With GAM, we obtain for Cu4Ti3 (space group I4/mmm, No. 139) a formation energy from the elements of 0.0 eV/atom. Experiment gives it a formation enthalpy of -0.1 eV/atom (calorimetry).
Calculations on V2WMoSi4 (space group Pmm2) with HSE06 (remark: doubtful: it relaxed to a cell whose proportions differ from the given one's by over 8%) yield a formation energy from the elements of -0.2 eV/atom.
Calculations on In3Mg (space group I4/mmm, No. 139) with HSE06 yield a formation energy from the elements of -0.1 eV/atom.
Calculations on Ga5N3Sb2 (space group R3m, No. 160) with r2SCAN yield a formation energy from the elements of -0.2 eV/atom.
Calculations on NbTa2S6 (space group Cm, No. 8) with HSE06+D3(BJ) yield a formation energy from the elements of -1.3 eV/atom.
Calculations on Cs2H2SSe (space group Pm, No. 6) with WC (remark: doubtful: it includes the strain energy of another functional's geometry) yield a formation energy from the elements of -0.8 eV/atom.
With LDA, we obtain for RhCu3Sc2Si4 (space group C222, No. 21) (remark: doubtful: it includes the strain energy of another functional's geometry) a formation energy from the elements of -0.7 eV/atom.
With PBEsol, we obtain for Co2PdSi2 (space group P4/mbm) a formation energy from the elements of -0.6 eV/atom.
Calculations on L21 SnRu2Ti with RPA@r2SCAN yield a formation energy from the elements of -0.7 eV/atom.
With r2SCAN, we obtain for ZrS (space group Cmcm) a formation energy from the elements of -1.8 eV/atom.
Calculations on KNO2 (space group Cm, No. 8) with RPA@r2SCAN yield a formation energy from the elements of -1.0 eV/atom. Experiment gives KNO2 (Cm) a formation enthalpy of -370.2 kJ/mol (monoclinic, 298 K).
Calculations on Ni3CoScMg (space group R3m, No. 160) with r2SCAN+rVV10 yield a formation energy from the elements of -0.3 eV/atom.
With mBEEF, we obtain for SnCaN2 (space group I-42d, No. 122) (remark: doubtful: it includes the strain energy of another functional's geometry) a formation energy from the elements of -0.5 eV/atom.
Calculations on PtRh2Cu (space group I-4m2, No. 119) with TM yield a formation energy from the elements of 0.0 eV/atom.
With r2SCAN, we obtain for AuRbSe2O8 (space group P-1, No. 2) a formation energy from the elements of -0.8 eV/atom.
Calculations on WCu2Al (space group P4mm) with MACE-MPA-0 (machine-learned potential) yield a formation energy from the elements of 0.0 eV/atom.
Calculations on LaZrNbO6 (space group P312) with r2SCAN+D3(BJ)-ATM yield a formation energy from the elements of -3.5 eV/atom.
Calculations on WTiSe2Te2 (space group P3m1, No. 156) with r2SCAN+rVV10 yield a formation energy from the elements of -0.6 eV/atom.
Calculations on CuPdHf (space group I4mm, No. 107) with HSE06 (remark: doubtful: it includes the strain energy of another functional's geometry) yield a formation energy from the elements of -0.6 eV/atom.
Calculations on ordered Ti0.75Zr0.25 (space group Cmmm, No. 65) with PBEsol yield a formation energy from the elements of 0.1 eV/atom.
Calculations on ZnPb6S2Se5 (space group R3m, No. 160) with PET-OMAD-S (machine-learned potential) yield a formation energy from the elements of -0.4 eV/atom.
With LDA, we obtain for AgNa4Cl5 (space group R-3m, No. 166) a formation energy from the elements of -1.7 eV/atom.
Calculations on NbMnLaO6 (space group P312, No. 149) with PBEsol yield a formation energy from the elements of -2.7 eV/atom.
Calculations on Mo2Sn3Si (space group Fmm2) with r2SCAN yield a formation energy from the elements of 0.1 eV/atom.